DFT results

Experiment gives Bi2Mo2O9 (P21/c) an optical gap of 2.7 eV (direct transition assumed, diffuse reflectance Tauc plot).
Task: estimate the rev-vdW-DF2 result for Bi2Mo2O9 in P21/c.
Answer: calculated minimum vertical gap between the valence and conduction bands 2.68 eV

Task: estimate the HSEsol result for β-FeSe in P4/nmm, #129.
Answer: calculated minimum vertical gap between the valence and conduction bands 1.61 eV

Task: estimate the PBE0 result for olivine-type Mg₂GeSe₄.
Answer: ΔEf -0.97 eV per atom

Experiment gives PbS (Fm-3m) a zone-centre TO phonon of 67 cm⁻¹ (NaCl type, 77 K).
Q: What does HSEsol give for galena (PbS) in Fm-3m?
A: The zone-center TO phonon frequency is 58.7 cm⁻¹.

When InBa3S4Cl (I4/mcm) is measured, a = 8.361, c = 14.381 Å (296 K, diffraction).
Task: estimate the r2SCAN+D4 result for InBa₃S₄Cl in I4/mcm, #140.
Answer: cell parameter a 8.366 Å and unit-cell edge length c 14.454 Å

Task: estimate the mTASK result for rhombohedral CsGeBr₃ (r2SCAN+rVV10 optimized structure).
Answer: calculated minimum vertical gap between the valence and conduction bands 1.83 eV

Experiment gives Mg2Ge (Fm-3m) a = 6.39 Å.
Task: estimate the r²SCAN result for antifluorite Mg2Ge in Fm-3m.
Answer: cell parameter a 6.354 Å

Experiment gives TiCaO3 (Pm-3m) a = 3.81 Å (perovskite (E2_1), indexed as cubic perovskite type).
Q: What does r²SCAN give for cubic TiCaO₃ in Pm3̄m, #221?
A: The cell parameter a is 3.856 Å.

Task: estimate the BLYP result for Nb₃Se₅Cl₇ in P2₁/m, #11 (remark: it relaxed far from the starting structure).
Answer: cell parameter a 13.891 Å, unit-cell parameter b 12.926 Å, unit-cell edge length c 12.566 Å and interaxial angle β 83.21 degrees

Task: estimate the revTPSS result for iridarsenite (IrAs₂).
Answer: ΔEf -0.44 eV per atom

In the lab, Ba2YInTe5 (Cmc21) shows a volume of 35.49 Å³/atom (153 K, diffraction).
Task: estimate the r2SCAN+D4 result for Ba2YInTe5 in Cmc21.
Answer: cell volume per atom 36.6 Å³ per atom

Measurements on Ge3N4 (Fd-3m) find a shear modulus of 188 GPa (laser ultrasonics).
Q: What does HSEsol give for cubic spinel Ge₃N₄?
A: The effective isotropic shear modulus μ is 192 GPa, the E_iso is 466 GPa, the isotropic transverse contraction ratio is 0.215, the c11 is 439 GPa, the c12 is 188 GPa and the c13 is 188 GPa.